Calculated properties

Q: What does r2SCAN+rVV10 give for zirconium monobromide (space group P3m1)?
A: The volume is 24.6 Å³ per atom.
Experimentally, ZrBr (R-3m) has a volume of 24.86 Å³/atom (diffraction).

Task: estimate the GGA-PBE result for thiospinel CuFeCr$_4$S$_8$.
Answer: volume 17.2 Å³ per atom
When CuFeCr4S8 (F-43m) is measured, the volume is 17.36 Å³/atom (diffraction).

Task: estimate the r²SCAN result for Li$_2$CoSi$_2$N$_5$ (space group Cmc2$_1$).
Answer: volume 9.9 Å³ per atom

Task: estimate the r²SCAN result for BaS·8H$_2$O (space group Amm2).
Answer: volume 8.3 Å³ per atom

Task: estimate the GGA-PBE result for BaCdTiS4 (space group I-4).
Answer: volume 27.9 Å³ per atom

Task: estimate the r²SCAN result for NiAl$_2$ (space group Pnma).
Answer: volume 13.1 Å³ per atom

Task: estimate the r²SCAN result for Cu$_5$Ni$_3$O$_8$ (space group R$\bar{3}$m).
Answer: volume 10.4 Å³ per atom

Task: estimate the r²SCAN result for Nb$_3$N$_5$ (space group Cmcm).
Answer: volume 12.8 Å³ per atom

Task: estimate the r²SCAN result for ScRe$_3$OsSi$_2$ (space group P2/m).
Answer: volume 15.4 Å³ per atom

Q: What does GGA-PBE give for ZrTa$_2$V$_6$ (space group P$\bar{3}$m1)?
A: The volume is 15.6 Å³ per atom.

Task: estimate the r²SCAN result for Li$_7$N$_2$F (space group Cmmm).
Answer: volume 10.3 Å³ per atom

Task: estimate the r²SCAN result for Sr$_2$GaSbO$_6$ (space group R$\bar{3}$).
Answer: volume 12.2 Å³ per atom

Task: estimate the r²SCAN result for TaNF (space group P4/nmm).
Answer: volume 12.6 Å³ per atom

Task: estimate the r²SCAN result for CaIrP (space group P2$_1$3).
Answer: volume 19.7 Å³ per atom

Task: estimate the GGA-PBE result for europium oxybromide (space group P4/nmm).
Answer: volume 23.8 Å³ per atom
When it is measured, the volume is 20.57 Å³/atom (diffraction).

Q: What does GGA-PBE give for manganese sulfate (space group Cc)?
A: The volume is 18.3 Å³ per atom.
In experiments on MnSO4 (Cmcm), the volume is 12.09 Å³/atom (diffraction).

Task: estimate the r²SCAN result for NaLuSe$_2$ (space group R$\bar{3}$m).
Answer: volume 24.6 Å³ per atom

Q: What does r²SCAN give for Ta3WC3 (space group P4/nmm)?
A: The volume is 11.9 Å³ per atom.

Task: estimate the GGA-PBE result for ThAsTe (space group P4/nmm).
Answer: volume 27.6 Å³ per atom

Task: estimate the r²SCAN result for Li$_2$WTcO$_6$ (space group R3).
Answer: volume 10.1 Å³ per atom

Q: What does r²SCAN give for AgGaBr$_4$ (space group C222$_1$)?
A: The volume is 33.2 Å³ per atom.

Task: estimate the r²SCAN result for YCoC2 (space group Amm2).
Answer: volume 11.9 Å³ per atom

Q: What does r2SCAN+U give for NaMn23O48 (space group Cmmm)?
A: The volume is 9.3 Å³ per atom.

Task: estimate the r²SCAN result for LaYSe$_2$ (space group R$\bar{3}$m).
Answer: volume 26.1 Å³ per atom

Task: estimate the r²SCAN result for BaMn(CO3)2 (space group R-3c).
Answer: volume 12.9 Å³ per atom

Q: What does r²SCAN give for ThFeGe (space group I41md)?
A: The volume is 21.1 Å³ per atom.

Q: What does r²SCAN give for VCuZn$_2$Ga$_2$ (space group C2/m)?
A: The volume is 14.2 Å³ per atom.

Task: estimate the r2SCAN+rVV10 result for ScZrCl$_6$ (space group Pmma).
Answer: volume 26.2 Å³ per atom

Task: estimate the r2SCAN+rVV10 result for NaZn(CO$_3$)(OH) (space group Pc).
Answer: volume 10.3 Å³ per atom

Task: estimate the r2SCAN+U result for manganese metagermanate (space group R3c).
Answer: volume 9.9 Å³ per atom
When MnGeO3 (Pbca) is measured, the volume is 12.07 Å³/atom (diffraction).

Task: estimate the r2SCAN+rVV10 result for tungsten oxytetrachloride (space group I4).
Answer: volume 23.1 Å³ per atom
When it is measured, the volume is 23.94 Å³/atom (diffraction).

Task: estimate the r2SCAN+U result for Ca$_2$CoFeO$_6$ (space group I4/m).
Answer: volume 10.7 Å³ per atom